Simulation summary

formula	space group	system	theory	remark	result	observed
ZnBi2	P4_12_12	(103) slab	r²SCAN	-	γ_surf 0.3 J/m^2	-
PtTe2	P-3m1	-	optB86b-vdW	-	calculated VBM–CBM gap 0.0 eV	PtTe2 (1T monolayer, P-3m1): band gap 0.51 eV (monolayer, film, scanning tunneling spectroscopy)
Pd3As2Se4	C2/c	temperature: 600, bands: hse06, carriers: electrons, doping: 19	perturbation theory (r2SCAN)	-	electronic dielectric constant supplied to AMSET 16.3	-
Ag2CdGeS4	I-42m	temperature: 900, bands: hse06, carriers: holes, doping: 19	r2SCAN's bands fitted to HSE06's (with spin-orbit coupling)	-	input bandgap (HSE06+SOC) 1.63 eV	-
HgTe	F-43m	-	r2SCAN+rVV10	-	magnetic moment 0.0 μB/atom	-
Nb4O3N	Pm-3m	double counting: following, kelvin: 600	r2SCAN+DMFT at 600 K	-	magnetic-ion contribution to the states at the poorer edge of the DMFT gap (0 if there is no gap or a wide band sets it) 0.00 %	-
4H polytype of indium monoantimonide	-	-	Boltzmann equation in r2SCAN+rVV10	-	off-diagonal share of the lattice thermal conductivity at 300 K from r2SCAN Boltzmann transport 0.78 %; lattice thermal conductivity anisotropy ratio κ_max/κ_min at 300 K (BTE, r2SCAN) 1.00; lowest directional κL at 300 K (r2SCAN, phonon BTE) 11.35 W m-1 K-1; r2SCAN+vdW average phonon linewidth-to-frequency ratio at 300 K 1.1 %; average κL at 300 K (BTE, r2SCAN) 11.37 W m-1 K-1	InSb (zincblende, F-43m): thermal conductivity 18 W/(m K) (298 K)
Mg5Al6O14	P2/m	-	HSE	-	calculated VBM–CBM gap 6.5 eV	-
Zn5Ga	P-62m	-	GGA-PBEsol	-	heat of formation 0.0 eV/atom	-
MgSc2TiN4	P4/mmm	-	r²SCAN	-	calculated density 4.26 g/cc; energy above the lowest-energy combination of other phases 96 meV/atom; E_coh per atom 5.98 eV/atom; Fermi-level density of states 0.21 per eV per atom	-
ZnIrSbS2	Pca2_1	-	G0W0 with the Wannier-Mott model (from r2SCAN)	estimated for the indirect exciton, with the direct one at 2.28 eV, and with the binding by the Wannier-Mott model	calculated optical band gap (G0W0-BSE) 2.03 eV	-
Ca3Sc4O8	Cmcm	-	r²SCAN	-	633 nm reflectivity contrast between light polarizations 10 points; average interband ε2 from 800 to 2500 nm 7.0; mean absorption cross section per unit volume of a small sphere in water at wavelengths from 700 to 1350 nm 35.2 μm² per μm³; mean absorption cross section per unit volume of a small sphere in water at wavelengths from 400 to 700 nm 9.1 μm² per μm³	-
lutetium sesquioxide	Ia-3	-	HSE	-	calculated direct gap Eg^dir 5.36 eV; calculated fundamental gap including spin–orbit effects 5.32 eV	band gap 5.5 eV, band gap 5.79 eV (optical spectra)
Th2Sn5N2	I4/mmm	-	r2SCAN+rVV10, from the Fermi surface	-	average plasma frequency ωp 4.51 eV	-
Ba2MnO4	I4/mmm	-	Boltzmann equation in r2SCAN+U	-	κC/(κP + κC) at T = 300 K (r2SCAN+U phonon BTE) 6.22 %; mode-averaged phonon linewidth normalized by frequency at 300 K in r2SCAN with a Hubbard U correction 3.2 %	-
Hf2Os4SnGe	R-3m	-	r²SCAN	-	calculated density 16.95 g/cc; energy above the lowest-energy combination of other phases 132 meV/atom; E_coh per atom 6.84 eV/atom	-
FeCo4Ga	C2/m	-	r²SCAN	-	heat of formation -0.1 eV/atom	-
Be2AsN3	Imm2	temperature: 300, bands: hse06, carriers: holes, doping: 19	strained cells' stresses (r2SCAN)	-	P-wave modulus (AMSET input) 427 GPa	-
CsMoOBr2F3	C2/m	-	HSE	-	calculated VBM–CBM gap 2.3 eV	-
CaLaNd2Te4	P4/mmm	-	r²SCAN	-	bandwidth of hyperbolic dispersion 0.00 eV; metric chroma (C*) 26; lightness in CIE L*a*b* colour space 38; a* 20; yellowness (b*) -17; lowest principal plasma energy 4.61 eV	-
BaLa7Y7HfO24	P1	-	r²SCAN	-	electronic part of the relative permittivity (εel) 4.25; lowest Γ-point optical vibrational wavenumber 55 cm⁻¹; maximum zone-center phonon frequency with LO-TO splitting 656 cm⁻¹; mean infrared-active phonon frequency 96 cm⁻¹	-
HgP2	Pna2_1	temperature: 600, bands: hse06, carriers: holes, doping: 19	r2SCAN's bands fitted to HSE06's (with spin-orbit coupling)	-	input bandgap (HSE06+SOC) 1.91 eV	-
MnIn	P4/mmm	(100) slab	r²SCAN	-	work function 3.9 eV	-
Ca2Y3Te4Cl2	P-3m1	-	r2SCAN+rVV10	-	elastic shear modulus 18 GPa; Young's modulus 47 GPa	-
ScSbO3	R-3	-	HSE	-	calculated VBM–CBM gap 4.0 eV	-
CaCu2Al	R-3m	-	r²SCAN	-	calculated density 4.76 g/cc; energy above the lowest-energy combination of other phases 38 meV/atom; E_coh per atom 3.61 eV/atom; Fermi-level density of states 0.49 per eV per atom	-
HfZnAl2	P4/mmm	-	r²SCAN	-	heat of formation -0.4 eV/atom	-
Ti3GeO8	P-4m2	-	HSE	-	calculated VBM–CBM gap 3.7 eV	-
NaCl-type mercury(II) selenide	-	-	r²SCAN	-	√⟨v_F²⟩ 6.47 10⁵ m/s; plasma frequency along the a axis 5.20 eV; plasma frequency along the b axis 5.20 eV; unscreened plasma frequency along c 5.20 eV	-
Ni3O4	Cmmm	-	Boltzmann equation in r2SCAN+U	-	κC/(κP + κC) at T = 300 K (r2SCAN+U phonon BTE) 1.06 %; average phonon linewidth-to-frequency ratio at 300 K from the Boltzmann transport equation with r2SCAN+U 1.07 %	-
Al6WO12	R-3	-	HSE	-	calculated direct gap Eg^dir 4.56 eV; calculated fundamental gap including spin–orbit effects 4.24 eV; calculated density 5.31 g/cc; energy above the lowest-energy combination of other phases 46 meV/atom	-
Mg11NiO12	P4/mmm	-	r2SCAN+U	-	largest atom-resolved magnetic moment 1.66 μB; net magnetization 0.00 T; energy of the lowest non-ferromagnetic order relative to the ferromagnetic state -84 meV per magnetic atom	-